| compound | space group | system | measured | method | remark | result |
|---|---|---|---|---|---|---|
| monoclinic Ta$_2$Se$_3$ | P2$_1$/m | - | - | r²SCAN | - | density of states within about 0.2 eV of the Fermi level 0.405 states/eV per atom |
| monoclinic rhenium dioxide trifluoride | P2$_1$/c | W-on-Re substitution (WRe), 1-in-8 replacement | - | LDA | doubtful: it includes the strain energy of another functional's geometry | substitution energy -0.11 eV |
| monoclinic lithium monoarsenide | P2$_1$/c | - | a = 5.79, b = 5.24, c = 10.7 Å (on the paper's own axes), density 3.77 g/cm³ (monoclinic, X-ray) | PBEsol | - | lattice constant a 5.754 Å; lattice constant b 5.245 Å; lattice constant c 10.58 Å; density 3.848 g/cm³; mean distance to the nearest neighbour 2.563 Å; β of the conventional cell 117.7 ° |
| Sc8Se6Te5S | Pm | - | - | HSE06+D3 | - | mean distance from Te to its 3 nearest neighbours 2.894 Å; mean distance from S to its 3 nearest neighbours 2.493 Å |